{"compound": "B2 NiMn", "method": "PBE", "volume [Å^3/atom]": 12.4, "experiment": "volume = 13.23 Å³/atom (diffraction)"}
{"compound": "NiPd", "space_group": "Pm-3m, no. 221", "system": "at 1.5 GPa", "method": "PBE", "volume [Å^3/atom]": 13.2}
{"compound": "B4N3P", "space_group": "Cm, no. 8", "method": "PBE", "volume [Å^3/atom]": 7.4}
{"compound": "MnP-type platinum monogermanide", "system": "+1% biaxial strain in the (001) plane", "method": "SevenNet-0 (machine-learned potential)", "volume [Å^3/atom]": 17.0, "experiment": "unstrained PtGe (Pnma): volume = 16.14 Å³/atom (diffraction)"}